Computed values

PBE+D3(BJ) run on MoWS2Se2 (Cm, No. 8) finished: εs = 13.6
PBE+D3(BJ) run on SbSBr (Pnma, No. 62), biaxial ε∥ = +0.75%, (001) plane finished: εs = 54.1
GGA-PBEsol run on HfSiC2 (P6_3mc, No. 186) (remark: doubtful) finished: εs = 19.0
GGA-PBE run on ZnMgO2 (P-4m2, No. 115), biaxial ε∥ = -2%, (001) plane finished: εs = 7.6
GGA-PBEsol run on β-Zr2N2S finished: εs = 22.4
GGA-PBEsol run on tetragonal TiBaO3 (P4mm, No. 99), constrained to the PbTiO3 lattice (remark: doubtful) finished: εs = 60.9; vs observed: unstrained TiBaO3 (P4mm): static permittivity = 1200 (298 K)
GGA-PBEsol run on CdMgSSe (P3m1, No. 156) finished: εs = 8.3
GGA-PBE run on orthorhombic SrH2, (001) biaxial strain, ε∥ = -3.6%, ε⊥ = 0 finished: εs = 9.4
GGA-PBE run on Sr2MgWO6 (I4/m), -3% biaxial strain in the (001) plane finished: εs = 20.3
GGA-PBE run on 15R-ZnS finished: εs = 9.3; vs observed: ZnS (F-43m): static permittivity = 8.9 (300 K, oscillator fit to infrared reflectivity)
GGA-PBEsol run on HfGeO4 (Cmmm, No. 65) finished: εs = 20.4
GGA-PBEsol run on K2NiF4-type SnSr2O4 (I4/mmm, No. 139) finished: εs = 29.8
GGA-PBEsol run on Mg2ZnO3 (P-3m1), +0.75% biaxial strain in the (0001) plane finished: εs = 14.5
GGA-PBEsol run on 4H-SiC, biaxial ε∥ = -1.5%, (0001) plane finished: εs = 10.5; vs observed: unstrained SiC (4H, P63mc): static permittivity = 10
GGA-PBEsol run on Si3N4 (Fd-3m), on the lattice of Ge3N4 finished: εs = 17.3; vs observed: unstrained Si3N4 (phase not stated): static permittivity = 7.6
GGA-PBEsol run on AlInN2 (R-3m, No. 166) finished: εs = 28.7